Computed values

At the r2SCAN+rVV10 level, C5H7Cl3N2O [P21/c] shows a V/N of 11.8 Å³/atom. Measurements on C5H7Cl3N2O (P21/c) find a volume of 12.31 Å³/atom (153 K, diffraction).
At the r²SCAN level, Ba3Ir2Si4 [C2/m] shows an interband ε2 at 3 eV of 8.3 and an interband ε2 at 5 eV of 6.6.
According to r²SCAN, Ca1 P2 Rh4 [P42/mnm] has an unscreened Drude plasma frequency ħω_p of 4.20 eV, a lowest principal unscreened plasma frequency of 3.22 eV, a lowest-energy plasmon of 17.69 eV, a quasi-static Q_LSPR (−ε1/ε2) at 633 nm of 0.15, a total solar absorptance of an opaque surface of 38 % and a T_vis of a 10 nm film of 18 %.
At the r²SCAN level, Be1 S2 Zn1 [P3m1] shows an energy above the convex hull of 56 meV/atom, a cohesive energy Ec of 3.84 eV/atom and a density ρ of 3.38 g/cm3.
At the r²SCAN level, Rb3Y3PuO8 [R-3m] shows an electron band mass of 7.50 m_e.
According to r2SCAN+rVV10, Be1 Cs2 S4 V1 [Fddd] has a Bader partial charge averaged over Cs sites of 0.83 e, a Bader partial charge averaged over Be sites of 1.67 e, a Bader partial charge averaged over V sites of 1.54 e and a Bader partial charge averaged over S sites of -1.22 e.
According to r2SCAN+rVV10, SiTe2 [P21/c] has an elastic stiffness constant C44 of 15.7 GPa, an elastic stiffness constant C55 of 3.4 GPa, an elastic stiffness constant C66 of 14.6 GPa, an elastic stiffness constant C15 of 2.8 GPa, an elastic stiffness constant C25 of -2.3 GPa and an elastic stiffness constant C35 of -3.4 GPa.
At the r2SCAN+rVV10 level, C18H8F16I2N4 [P-1] shows a computed smallest direct gap including spin–orbit coupling (SOC) of 2.00 eV.